DFT results

Q: What does DFT-HSE06 give for CsGaS₃Zn [C222₁, orthorhombic]?
A: The calculated band gap is 3.95 eV.

Q: What does HSEsol give for RbSbSn [Imm2, orthorhombic]?
A: The calculated band gap is 0.55 eV.

Task: estimate the DFT-HSE06 result for IO₂PbSb [Cmmm, orthorhombic].
Answer: calculated band gap 2.35 eV
When IO2PbSb (alloy, I4/mmm) is measured, the band gap is 2.48 eV (UV/Vis diffuse reflectance).

Q: What does DFT-HSE06 give for Pb2As2O7 [C2]?
A: The calculated band gap is 3.59 eV.

Q: What does TASK give for PtS₂Se₂Zr [P3̄m1, trigonal]?
A: The calculated band gap is 0.70 eV.

Task: estimate the DFT-r2SCAN result for As₄Ba₂Mn₂Sn [Pm, monoclinic].
Answer: calculated band gap 0.00 eV

Task: estimate the DD-r2SCANH with spin-orbit coupling result for Br₆InLuRb₂ [Pc, monoclinic].
Answer: calculated band gap 5.47 eV

Q: What does DFT-r2SCAN give for SiONH [Pna21]?
A: The calculated band gap is 5.40 eV.

Task: estimate the DFT-HSE06 result for AgBF₅ [I4̄, tetragonal].
Answer: calculated band gap 2.89 eV

Task: estimate the DFT-HSE06 result for AgGa₂LiTe₄ [I4̄, tetragonal].
Answer: calculated band gap 1.98 eV

Task: estimate the r2SCAN+U result for Mg2Ni3O8 [R-3m] (no spin).
Answer: calculated band gap 1.33 eV

Q: What does DFT-PBE give for AlO₄P [Cc, monoclinic]?
A: The calculated band gap is 5.56 eV.
Experimentally, AlO4P (phase not stated) has an optical gap of 8.1 eV.